We ran HSEsol on a 2D form of WTiSe₄ (remark: doubtful: this k-mesh is coarse for a metal) and found that its work function φ is 5.90 eV.
When Bi2ScAlO6 (P-6m2) is calculated with B3LYP, the calculated bandgap is 2.80 eV.
When TiNb₂N₃ (No. 139) is calculated with LAK, the D(E) averaged from about 0.2 eV below to about 0.2 eV above EF is 0.469 states/eV per atom.
When EuNdSi9 (Pmmn) is calculated with PBE+U, the heat of formation is -0.15 eV per atom.
When Ge3Si7 (R3m) (+1.5% biaxial strain in the (0001) plane) is calculated with PBE, the volume is 21.8 A^3/atom.
When InAlAs2 (P3m1) is calculated with PBEsol+D3(BJ), the elastic constant C33 is 135.2 GPa, the elastic constant C44 is 25.28 GPa, the Poisson's ratio (Voigt–Reuss–Hill average) is 0.299, the hardness (Vickers, empirical estimate) is 4.740 GPa, the longitudinal sound velocity vl (polycrystalline) is 4.764 km s⁻¹ and the vt (polycrystal) is 2.552 km s⁻¹.
We ran SCAN on SiGe7 (P3m1) and found that its heat of formation is 0.02 eV per atom.
When NbW3S7Se (P3m1) is calculated with PBEsol, the D(E) averaged from about 0.4 eV below to about 0.4 eV above EF is 0.188 states/eV per atom.
When CaTaPd₄P₄ (No. 12) is calculated with PBE, the volume is 16.8 A^3/atom.
When Ba₃B₂Mn₃O₁₂ (No. 189) is calculated with r2SCAN, the magnetic moment per atom is 0.45 Bohr magnetons per atom.
We ran r2SCAN on FePtPd₂Ni₄ (No. 99) and found that its lattice constant a is 3.721 Å, its cell length c is 7.243 Å, its D_calc is 11.56 g cm⁻³ and its avg. NN distance rNN is 2.521 Å.
We ran SCAN on Pd2Ge (P63/mmc) (at 6 GPa) and found that its calculated bandgap is 0.00 eV.
We ran EAM (force field) on CoNiAl₃ (No. 160) and found that its elastic constant C44 is 54.31 GPa, its Poisson's ratio (Voigt–Reuss–Hill average) is 0.290, its longitudinal sound velocity vl (polycrystalline) is 6.391 km s⁻¹, its vt (polycrystal) is 3.478 km s⁻¹ and its θD from the mean sound velocity is 489.5 K.
When cubic Na₃PS₄ (+3% uniaxial deformation along [111]) is calculated with PBEsol (remark: without LO-TO splitting), the highest Γ-point phonon frequency is 518 cm-1. Experimentally, unstrained Na3PS4 (P-421c) has a highest zone-centre phonon of 570 cm⁻¹ (powder, 100 K, Raman).
When InAlPAs (No. 160) is calculated with PET-OMat-S (machine-learned potential), the volume is 24.9 A^3/atom.
We ran r2SCAN on VNb₂TaO₈ (No. 35) and found that its volume is 11.6 A^3/atom.
When Mo₃ReS₈ (No. 44) is calculated with GFN1-xTB (tight binding) (remark: doubtful: it relaxed to a cell whose proportions differ from the given one's by over 8%), the D(E) averaged from about 0.4 eV below to about 0.4 eV above EF is 0.228 states/eV per atom.
We ran PBE+D3(BJ) on TiSnSe₄ (No. 10) (at 4 GPa) and found that its volume is 21.6 A^3/atom.
When SrFeAlO₄ (No. 5) is calculated with PBE+U, the magnetic moment per atom is 0.00 Bohr magnetons per atom.
We ran r2SCAN on Ni3Pb2S2 (R-3m) (+1% biaxial strain in the (0001) plane) and found that its strain perpendicular to the (0001) plane is -0.844 %.
When Ru₇Co (No. 47) is calculated with PET-OMat-S (machine-learned potential), the G_Hill is 160.5 GPa and the E_Hill is 402.0 GPa.
When cubic PbHfO₃ (at 2 GPa) is calculated with HSE06@PBE, the calculated minimum direct band gap is 3.520 eV. As measured, PbHfO3 (perovskite, Pbam) at ambient pressure has a band gap of 3.4 eV (optical measurement).
We ran PBE on a 2D form of WMoS₂Se₂ (uniaxial ε = +1.6% along the shortest lattice translation) and found that its lattice constant a is 3.301 Å, its cell parameter along the b axis is 5.606 Å, its avg. NN distance rNN is 2.458 Å, its separation of the outermost nuclei along the surface normal is 3.368 Å, its minimum distance from S to its nearest neighbors is 2.413 Å and its longest S–neighbour distance in the first coordination sphere is 2.431 Å.
We ran LDA on KCoO2 (Cmme) (+3% biaxial strain in the (001) plane) and found that its lattice constant a is 5.371 Å, its cell parameter along the b axis is 5.374 Å, its cell length c is 7.551 Å, its D_calc is 3.963 g cm⁻³, its avg. NN distance rNN is 2.018 Å and its minimum distance from O to its nearest neighbors is 1.720 Å. As measured, unstrained KCoO2 (tetragonal, P4/nmm) has a density of 3.65 g/cm³ (powder, directly measured, not X-ray density).